DFT results

ordered W₀.₅Mo₀.₅Se₂ (#59), ultrathin sheet, 1 layer thick
functional: PET-MAD-S 1.6 (machine-learned potential)
remark: doubtful: it includes the strain energy of another functional's geometry
formation energy per atom: -0.66 eV per atom

ordered MgS₀.₂₅Se₀.₇₅ (11-20) surface (#160), 6.2 Å thick
functional: HSE06
E_vac − E_CBM: 2.87 eV

alpha-trilithium nitride, Cd-on-Li substitution (6-fold site), 1-in-24 replacement
functional: PBE
remark: doubtful: it includes the strain energy of another functional's geometry
substitutional energy: 2.24 eV

BiSb₃Te₆ (#6), ultrathin sheet, 1 layer thick
functional: LDA
calculated band gap E_g: 0.78 eV
expt.: bulk BiSb3Te6 (alloy, R-3m): band gap 0.17 eV (FTIR absorption edge)

TiPd4Te6Se4 (P3m1)
functional: PBE
density of states N(E) averaged over approximately E_F ± 0.4 eV: 0.494 states/eV per atom

Fe₂O₃ (iron sesquioxide) (#167)
functional: LDA
density of states N(E) averaged over approximately E_F ± 0.4 eV: 0.793 states/eV per atom
spin polarization near the Fermi level: -70.76 %
largest atomic spin magnetic moment: 0.926 μ_B
expt.: Fe2O3 (α, corundum, R-3c): ordered moment 5 μB (for Fe)

indium monoantimonide-I (110) surface, 9.2 Å thick
functional: revPBE
calculated direct band gap: 1.006 eV
expt.: bulk InSb (sphalerite, F-43m): band gap 0.17 eV (300 K, direct)

TaNbTe5Se3 (P1)
functional: PBEsol
formation energy per atom: -0.39 eV per atom

Li-Pt-Zn compound LiPt₆Zn (#123), neutral Pt vacancy (next to 2 Li, 8 Pt and 2 Zn), 32-atom host supercell, chemical potentials taken from the elemental phases
functional: r²SCAN
remark: doubtful: it includes the strain energy of another functional's geometry
defect formation enthalpy ΔH_f: 1.48 eV

As₂In₃P (11-20) surface (#156), 6.5 Å thick
functional: PBE
γ_surf: 0.52 J m⁻²

Al₂Ga₄N₃P₃ (#156), neutral P interstitial, cell size N_atoms = 36
functional: PBE+D4
remark: doubtful: the moment doesn't fit the electron count, so bands are partly filled on this k-mesh
calculated energy separation between the highest filled and lowest empty states: 0.000 eV

Cs2FI (P4/mbm)
functional: PBE
atomic volume: 43.2 Å3/atom

tin platinum sulfide SnPtS₄ (#10), ultrathin sheet, 1 layer thick
functional: LDA
ionization energy: 6.25 eV

Ir-Rh-Sn compound IrRh₂Sn (#139)
functional: PBEsol
density of states N(E) averaged over approximately E_F ± 0.2 eV: 1.176 states/eV per atom
average electron speed at the Fermi level: 2.183 10⁵ m/s

ordered InP₀.₈As₀.₂ (#160), Sn-on-P substitution (site 4 of 4), doped with 25% tin
functional: PBEsol
lattice parameter along the a axis: 4.208 Å
unit-cell edge length c: 53.86 Å
mean distance between the dopant and its 4 nearest neighbours: 2.824 Å
volume change per atom: 6.091 %

ordered Ba₀.₅Ca₀.₅Sb₂ (#6)
functional: PBE
density of states N(E) averaged over approximately E_F ± 0.4 eV: 0.280 states/eV per atom

GeNiSi, (110) surface slab, thickness of about 8 Å, with substitution of the outermost Si by Fe
functional: PBE
calculated band gap E_g: 0.00 eV

ordered Na₀.₇₅Li₀.₂₅Cl (#221)
functional: LDA
bulk modulus K: 34 GPa

Hf-Ir-Ag-Sn compound Hf₂IrAgSn₂ (#160)
functional: BLYP
calculated largest gap near E_F: 0.819 eV
calculated energy separation between the highest filled and lowest empty states: 0.819 eV

C₅GeSi₄Sn₂ (#8), B-on-Si substitution (site 1 of 4), 1-in-12 replacement
functional: PBEsol
density of states N(E) averaged over approximately E_F ± 0.4 eV: 0.029 states/eV per atom

Ru-Pt-Ni compound Ru₂PtNi (#99), (110) facet, 9.5 Å thick
functional: PBE
WF: 5.03 eV

zinc indium oxide Zn₃In₂O₆ (#160), Al-on-Zn substitution (site 3 of 3), doped with 11.1% aluminum
functional: PBEsol
calculated largest gap near E_F: 0.675 eV
calculated energy separation between the highest filled and lowest empty states: 0.000 eV
expt.: undoped Zn3In2O6 (lamellar, wurtzite-type ZnO slabs interspersed with InO3 lamella, R-3m): band gap 2.6 eV

barium iridium oxide Ba₂IrO₄ (#139), P-on-O substitution (next to 1 Ir), 1-in-20 replacement
functional: LDA
density of states N(E) averaged over approximately E_F ± 0.4 eV: 0.490 states/eV per atom

YSc (P-6m2), (11-20) surface, 3.4 Å film
functional: PBE
density of states N(E) averaged over approximately E_F ± 0.2 eV: 2.999 states/eV per atom

beta-gallia
functional: GLLB-SC
calculated band gap E_g: 4.55 eV
expt.: band gap 4.7 eV (beta (monoclinic), XPS O 1s energy loss)

LiInO₂ (lithium indate) (#166), (11-20) facet, 7.9 Å thick
functional: PBE0@PBE
E_vac − E_CBM: 3.26 eV

ordered Sc₀.₅In₀.₅N (#166), Ti-on-In substitution, +1.6% (0001) biaxial strain ({111} of the parent cubic lattice), 25% Ti-doped
functional: LDA (VWN)
calculated largest gap near E_F: 0.781 eV
calculated energy separation between the highest filled and lowest empty states: 0.000 eV

fluorite calcium difluoride
functional: AM05
calculated band gap E_g: 7.45 eV
expt.: band gap 11.92 eV

magnesium cadmium zinc oxide MgCdZn₂O₄ (#38), (010) facet, 8.0 Å thick
functional: PBE
average nearest-neighbor distance: 1.854 Å
z_max − z_min of the slab's atomic positions: 8.121 Å
smallest interatomic separation: 1.763 Å

sodalite-type magnesium monoxide
functional: PBE
lattice parameter along the a axis: 5.632 Å
calculated density: 2.248 g/cm3
average nearest-neighbor distance: 1.991 Å
mean interatomic distance between magnesium and its 4 nearest neighbouring atoms: 1.991 Å
expt.: MgO (Fm-3m): density 3.581 g/cm³

Br₁₂CaCs₄PbSn₂ (#139)
functional: PBE
formation energy per atom: -1.53 eV per atom

1T-SnSe2 (P-3m1), sheet, 4 layers
functional: PBE+D3(BJ)
E_vac − E_CBM: 5.26 eV
expt.: SnSe2 (P-3m1): electron affinity 5.18 eV (n-type)